Compound & Symmetry & Case & Method & Remark & Result & measured \\
\hline
AlInSb$_2$ & P3m1, no. 156 & - & WC & - & mean electron effective mass 0.04 electron masses & - \\
NiPtFeMn & P4mm, no. 99 & under biaxial strain of -1.6% in the (110) plane & DFT-PBEsol & - & volume 12.4 Å³ per atom & - \\
cubic strontium hafnate & Pm$\bar{3}$m, no. 221 & uniaxial strain ε = +0.8% along [110] & DFT-PBE & - & energy relative to the unstrained cell 0.600 meV/atom; uniaxial stress, positive in tension 1.828 GPa & - \\
SnNCl & P3m1 & -1% uniaxial strain along [1-100] & PBE+D3(BJ) & - & lattice constant a 3.391 Å; lattice constant c 5.529 Å; density 5.032 g/cm³; mean distance to the nearest neighbour 2.281 Å; shortest distance from Cl to its first shell of neighbours 2.686 Å; longest distance from Cl to its first shell of neighbours 2.808 Å & - \\
Ga$_3$InO$_6$ & R3, no. 146 & under biaxial strain of +2% in the (0001) plane & WC & - & mean electron effective mass 0.18 electron masses & - \\
Ni$_2$Fe & Cmcm, no. 63 & - & DFT-PBEsol & - & net magnetic moment 1.30 μB per atom & Ni2Fe (alloy, Fm-3m): saturation moment per atom = 1.444 μB (2 K, SQUID) \\
lithium bismuthide (Li$_3$Bi) & P6$_3$/mmc, no. 194 & +2.4% [11$\bar{2}$0] uniaxial strain, lateral dimensions fixed & HSE06@PBE & - & theoretical band gap 0.84 eV & unstrained Li3Bi (Fm-3m): band gap = 0.7 eV (thermal gap) \\
zinc telluride (ZnTe) & - & under biaxial strain of +1% in the (001) plane & DFT-PBE & - & energy relative to the unstrained cell 1.104 meV/atom; mean in-plane stress, positive in tension 0.592 GPa & - \\
lithium vanadium disulfide (LiVS$_2$) & P$\bar{3}$m1, no. 164 & - & DFT-r2SCAN & not the ground state & formation energy -1.38 eV per atom & - \\
KZnCrF6 & Imma & - & PBE+U & - & formation energy -2.94 eV per atom & - \\
PtIn2 & Fm-3m & - & PET-OMAD-S (machine-learned potential) & - & lowest optical phonon at the zone centre (negative if imaginary) 134.9 cm⁻¹ & - \\
W$_2$SSe$_3$ & P3m1, no. 156 & -1.5% [1$\bar{1}$00] uniaxial strain, lateral dimensions fixed & PBE+D3(BJ) & - & static dielectric constant 13.0 & - \\
GaAlN2 & P3m1 & -0.5% biaxial strain in the (0001) plane & DFT-PBEsol & - & strain normal to the (0001) plane 0.261 % & - \\
ScGaN2 & P4/mmm & on the lattice of ScInN2 & DFT-PBEsol & - & mean distance to the nearest neighbour 2.272 Å; mean distance from the Ga site to its 6 nearest neighbours 2.282 Å & - \\
GeBiSbTe4 & - & sheet, +3% uniaxial strain along a shortest lattice vector, other dimensions held & DFT (LDA) & doubtful & electron affinity 4.47 eV & - \\
orthorhombic germanium selenide & - & under biaxial strain of -1.6% in the (100) plane & GW (G0W0 from PBE) & - & theoretical smallest direct gap 0.914 eV & unstrained GeSe (orthorhombic layered, Pnma): smallest direct gap = 1.21 eV (300 K, photoreflectance) \\